Simulation summary

| compound | space group | case | method | calculated band-gap energy [eV] | experiment |
|---|---|---|---|---|---|
| Zn5CdSe6 | P3m1, trigonal | - | PBEsol0 | 2.8 | Zn5CdSe6 (alloy, F-43m): band gap = 2.43 eV (295 K, free-exciton photoluminescence) |
| fluorite hafnia | - | - | GW (G0W0@PBE) | 5.3 | HfO2 (phase not stated): band gap = 5.65 eV (300 K) |
| sodium niobate (NaNbO3) | R3m, rhombohedral | - | HSE06@PBE | 4.3 | NaNbO3 (Pbcm): band gap = 3.4 eV (photoconductivity) |
| ruthenium disulfide (RuS2) | Pa-3, cubic | on the lattice of FeS2 | GGA-PBE | 0.4 | unstrained RuS2 (laurite, Pa-3): band gap = 1.4 eV (approximate value) |
| Zn3S2Te | P3m1 | - | PBE0 | 1.8 | - |
| tungsten ditelluride (WTe2) | - | isolated sheet | r2SCAN+rVV10 | 1.2 | - |
| MgGa2P2 | R-3m | on the lattice of MgGa2As2 | GGA-PBE | 0.0 | - |
| ordered Ge0.5Si0.5C | P-6m2, hexagonal | -1% uniaxial strain along [0001] | HSE06@PBE | 2.1 | - |
| V2ScN2Br | P-6m2, hexagonal | - | AM05 | 0.0 | - |
| thallium bismuth selenide (TlBiSe2) | R-3m, rhombohedral | - | GW (G0W0@PBE) | 0.5 | - |
| indium monotelluride (InTe) | P63/mmc, hexagonal | - | HSE | 0.8 | InTe (P63/mmc): band gap = 1.8 eV (film, 2 layers, scanning tunnelling spectroscopy) |
| InSc2YN4 | I4/mmm, tetragonal | +2.25% shear strain between [110] and [001] | HSEsol | 1.6 | - |
| VBiSe4 | Cmmm, orthorhombic | - | GGA-PBEsol | 0.0 | - |
| Fe3Hf | R-3m, rhombohedral | - | r²SCAN | 0.0 | - |
| Li2NbAsO6 | R3 | -1.5% uniaxial strain along [0001] | GGA-PBEsol | 2.9 | - |
| ordered Ta0.5Nb0.5C | P-6m2, hexagonal | +2.4% biaxial strain in the (11-20) plane, other dimensions held | GGA-PBEsol | 0.0 | - |